Formula & Symmetry & Case & Functional & Remark & Result & lab value \\
\hline
orthorhombic Be1 Pb2 Se4 Zn1 & Pmmm & - & MACE-MPA-0 (machine-learned potential) & - & cell volume per atom 25 Å³ per atom & - \\
Ge1 In1 Sb1 Te4 & - & freestanding sheet & HSE06@PBE & doubtful & E$_{vac}$ − E$_{VBM}$ 4.9 eV & - \\
Cu3P & Pm-3m & - & PBEsol+D3(BJ) & - & cell volume per atom 20 Å³ per atom & Cu3P (P63cm): volume 12.61 Å³/atom (diffraction) \\
trigonal Pt1 Te4 Ti1 & P$\bar{3}$m1 & - & rev-vdW-DF2 & - & cell volume per atom 26 Å³ per atom & - \\
trigonal Cs1 Mn1 O6 Os1 & P$\bar{3}$1m & - & r2SCAN & - & calculated density 5.244 g cm⁻³; average nearest-neighbor distance ⟨d$_{NN}$⟩ 2.006 Å; a-axis length 5.158 Å; lattice parameter c 13.03 Å & - \\
rhombohedral Co4 Ga2 Mn1 V1 & R3m & R3m-ordered, unlike-pair fraction 75% & r2SCAN & doubtful & net magnetic moment μ 0.8 μB/atom & - \\
6R-tantalum disulphide & - & under uniaxial strain of -1.6% in the [1$\bar{1}$00] direction & rev-vdW-DF2 & - & DOS within ~0.2 eV of E$_{F}$ 0.567 states/eV per atom; energy difference ΔE with respect to the unstrained lattice 2.881 meV per atom; axial stress under uniaxial loading (tensile positive) -2.920 GPa & - \\
tetragonal Si2 W1 Zr2 & P4/mbm & biaxially strained by +1.6% in the (001) plane & rev-vdW-DF2 & - & cell volume per atom 17 Å³ per atom & - \\
rhombohedral Ba1 Si1 Zn2 & R3m & - & r2SCAN & - & DOS within ~0.2 eV of E$_{F}$ 0.439 states/eV per atom; average Fermi velocity 4.065 10⁵ m/s & - \\
orthorhombic Ba1 Ga5 Ir2 & Immm & - & PBEsol & - & B$_{0}$ 56 GPa & - \\
MnFe2Sn3 & Cmmm & - & PBEsol & - & DOS within ~0.2 eV of E$_{F}$ 0.731 states/eV per atom; spin polarisation in the vicinity of the Fermi level -33.45 %; maximum atom-resolved spin moment 2.228 Bohr magnetons & - \\
hexagonal Co1 Ge2 Pt2 Ti1 & P$\bar{6}$m2 & - & PBEsol & - & net magnetic moment μ 0.1 μB/atom & - \\
CrAu6In & P4/mmm & spins ferromagnetic & PBEsol & - & cell volume per atom 17 Å³ per atom & - \\
triclinic CH$_{8}$N$_{4}$O$_{4}$Te & P$\bar{1}$ & - & rVV10 & - & effective mass of electrons 1.02 m₀ & - \\
TaNO & C2/m & -0.8% biaxial strain in the (100) plane & PBEsol & - & calculated E$_{g}$^dir 2.376 eV & unstrained TaNO (C2/m): smallest direct gap 2.59 eV (powder, optical) \\
hexagonal ordered Ga$_{0.5}$Al$_{0.5}$As & P6$_{3}$mc & - & rev-vdW-DF2 & - & formation energy from the elements -0.2 eV/atom & - \\